Formula & Space group & System & Theory & Remark & Result & expt. \\
\hline
InTi$_3$ & Pm$\bar{3}$m, #221 & Ge$_{In}$ defect, 1 in 8 & r²SCAN & - & lattice constant a 4.134 Å; mean distance from the doped site to its 12 nearest neighbours 2.857 Å; change in volume per atom -1.433 % & - \\
AlCu$_4$Ge$_3$Y$_2$ & P$\bar{4}$m2, #115 & - & r²SCAN & - & lattice constant a 3.996 Å; lattice constant c 10.40 Å & - \\
Al$_2$C$_2$TaTi$_3$ & P3m1, #156 & Ag$_{Ti}$ defect (site 2 of 3), 1 in 12 & r²SCAN & - & lattice constant a 3.057 Å; lattice constant c 13.85 Å; mean distance from the doped site to its 3 nearest neighbours 2.443 Å; change in volume per atom 0.629 % & - \\
Se$_2$Zr & P6$_3$mc, #186 & - & r2SCAN+D3(BJ) & - & lattice constant a 3.793 Å; lattice constant c 12.49 Å & - \\
CuO$_2$Sr & Cmcm, #63 & - & r²SCAN & - & lattice constant a 3.597 Å; lattice constant b 16.12 Å; lattice constant c 3.932 Å & a = 3.574, b = 16.332, c = 3.911 Å (orthorhombic, zigzag Cu-O chains, powder X-ray diffraction, on the paper's own axes) \\
TaSn2S2Se4 & P3m1 & N substituting for S (next to 3 Ta), 1 in 8 & r2SCAN+D3(BJ) & - & lattice constant a 3.662 Å; lattice constant c 18.40 Å; mean distance from the doped site to its 3 nearest neighbours 2.034 Å; change in volume per atom -0.349 % & - \\
Hf$_4$Se$_6$Te$_4$Zr & P3m1, #156 & - & r2SCAN+D3(BJ) & - & lattice constant a 3.841 Å; lattice constant c 32.29 Å & - \\
BGe$_4$Si$_{15}$Sn$_4$ & Cm, #8 & - & r²SCAN & - & lattice constant a 13.60 Å; lattice constant b 7.841 Å; lattice constant c 11.97 Å & - \\
BCo & I4$_1$/amd, #141 & Mn$_{Co}$ defect, 1 in 16 & PBEsol & - & lattice constant a 2.916 Å; lattice constant c 14.36 Å; mean distance from the doped site to its 7 nearest neighbours 2.125 Å; change in volume per atom 0.470 % & - \\
Ga$_2$In$_3$N$_5$ & Imm2, #44 & - & r²SCAN & - & lattice constant a 3.374 Å; lattice constant b 16.93 Å; lattice constant c 4.825 Å & - \\
Al$_3$AsGa$_3$Sb$_5$ & Pm, #6 & Sn$_{Ga}$ defect (site 1 of 3), 1 in 6 & r²SCAN & - & lattice constant a 7.534 Å; lattice constant b 4.335 Å; lattice constant c 10.57 Å; mean distance from the doped site to its 4 nearest neighbours 2.814 Å; change in volume per atom 2.587 % & - \\
SrCuTeF & P4/nmm & - & r²SCAN & - & lattice constant a 4.240 Å; lattice constant c 9.203 Å & a = 4.247, c = 9.2 Å (diffraction cell quoted from ICSD entry 183708) \\
La4As2SbBi & P2/m & Sr substituting for La (next to 3 As, 2 Bi and 1 Sb), 1 in 16 & r²SCAN & - & lattice constant a 7.822 Å; lattice constant b 4.508 Å; lattice constant c 7.913 Å; mean distance from the doped site to its 6 nearest neighbours 3.268 Å; change in volume per atom 0.364 % & - \\
N$_4$Nb$_2$WZr & P3m1, #156 & Ta$_{Nb}$ defect (site 1 of 2), 1 in 8 & r²SCAN & - & lattice constant a 2.976 Å; lattice constant c 11.27 Å; mean distance from the doped site to its 6 nearest neighbours 2.186 Å; change in volume per atom -0.036 % & - \\
BiS$_2$Sc$_4$ & P2$_1$/m, #11 & Pb$_{Bi}$ defect, 1 in 4 & r²SCAN & - & lattice constant a 3.848 Å; lattice constant b 12.44 Å; lattice constant c 6.392 Å; mean distance from the doped site to its 8 nearest neighbours 3.057 Å; change in volume per atom -0.043 % & - \\
Ba$_2$LaO$_6$Ru & P$\bar{1}$, #2 & Sc$_{Ba}$ defect, 1 in 6 & r²SCAN & not the ground state & lattice constant a 5.930 Å; lattice constant b 6.044 Å; lattice constant c 6.047 Å; mean distance from the doped site to its 12 nearest neighbours 2.879 Å; change in volume per atom -3.390 % & - \\
Rh$_3$Ti$_2$ & I4/mmm, #139 & - & r²SCAN & - & lattice constant a 3.115 Å; lattice constant c 15.12 Å; density 9.161 g/cm³; mean distance to the nearest neighbour 2.560 Å; shortest distance between two atoms 2.517 Å & - \\
LaPdSb$_2$ & - & (100) slab, about 9 Å thick & PBEsol & - & lattice constant a 4.472 Å; lattice constant b 9.927 Å; mean distance to the nearest neighbour 2.813 Å; height between the outermost atoms 7.403 Å & - \\
Hg3SSe2 & Cm & Zn substituting for Hg (next to 1 S and 3 Se), 1 in 18 & r²SCAN & - & lattice constant a 7.418 Å; lattice constant b 12.86 Å; lattice constant c 7.031 Å; mean distance from the doped site to its 4 nearest neighbours 2.454 Å; change in volume per atom -1.476 % & - \\
HfSSe$_3$Sn & P2/m, #10 & Ga$_{Sn}$ defect (next to 2 S and 4 Se), 1 in 4 & r2SCAN+D3(BJ) & - & lattice constant a 6.621 Å; lattice constant b 3.708 Å; lattice constant c 12.01 Å; mean distance from the doped site to its 6 nearest neighbours 2.653 Å; change in volume per atom -2.841 % & - \\
Al$_2$In$_6$P$_7$Sb & R3m, #160 & - & r²SCAN & - & lattice constant a 4.148 Å; lattice constant c 81.97 Å & - \\
In$_5$Sn$_3$ & P4/mmm, #123 & Si$_{In}$ defect (site 1 of 3), 1 in 20 & r²SCAN & - & lattice constant a 3.517 Å; lattice constant c 17.13 Å; mean distance from the doped site to its 12 nearest neighbours 3.230 Å; change in volume per atom -0.932 % & - \\
Mo$_3$Ta$_3$W$_2$ & R$\bar{3}$m, #166 & Sc$_{Ta}$ defect, 1 in 12 & r²SCAN & - & lattice constant a 9.080 Å; lattice constant c 5.536 Å; mean distance from the doped site to its 8 nearest neighbours 2.806 Å; change in volume per atom 0.234 % & - \\
MnTa$_3$ & Pm$\bar{3}$n, #223 & - & r²SCAN & - & lattice constant a 5.067 Å & - \\
AgP2F12 & - & As substituting for P in a sheet, 1 in 6 & r²SCAN & - & lattice constant a 5.099 Å; lattice constant b 5.136 Å; height between the outermost atoms 6.881 Å; mean distance from the doped site to its 6 nearest neighbours 1.751 Å; change in area per atom 0.772 % & - \\
In$_8$S$_3$Se$_3$Te$_2$ & - & N$_{Se}$ defect (site 3 of 3) in a sheet, 1 in 6 & r²SCAN & - & lattice constant a 4.031 Å; lattice constant b 13.86 Å; height between the outermost atoms 5.852 Å; mean distance from the doped site to its 3 nearest neighbours 2.149 Å; change in area per atom -1.821 % & - \\
CoLa$_2$NiO$_6$ & R$\bar{3}$, #148 & Sn$_{Ni}$ defect, 1 in 4 & r²SCAN & - & lattice constant a 5.511 Å; lattice constant c 13.19 Å; mean distance from the doped site to its 6 nearest neighbours 2.035 Å; change in volume per atom 1.899 % & - \\
EuSeO3Cl & Pnma & - & PBEsol & - & lattice constant a 7.189 Å; lattice constant b 7.095 Å; lattice constant c 8.941 Å & - \\
Al$_2$O$_4$Sn & Ama2, #40 & - & HSE06 & - & lattice constant a 8.329 Å; lattice constant b 9.422 Å; lattice constant c 5.048 Å & - \\
BiCuPtS$_3$ & P2$_1$2$_1$2$_1$, #19 & Cd$_{Cu}$ defect, 12.5% Cd & r²SCAN & - & lattice constant a 4.956 Å; lattice constant b 7.805 Å; lattice constant c 12.72 Å; mean distance from the doped site to its 4 nearest neighbours 2.502 Å; change in volume per atom 1.413 % & - \\
BiMnO$_5$V & P1, #1 & Cr$_{Mn}$ defect, 1 in 4 & HSE06 & - & lattice constant a 5.327 Å; lattice constant b 6.909 Å; lattice constant c 7.010 Å; mean distance from the doped site to its 6 nearest neighbours 2.003 Å; change in volume per atom -2.248 % & - \\
O$_5$PW & C2/c, #15 & N$_{O}$ defect (site 3 of 3), 1 in 20 & r²SCAN & - & lattice constant a 7.104 Å; lattice constant b 7.817 Å; lattice constant c 7.265 Å; mean distance from the doped site to its nearest neighbour 1.588 Å; change in volume per atom -0.592 % & - \\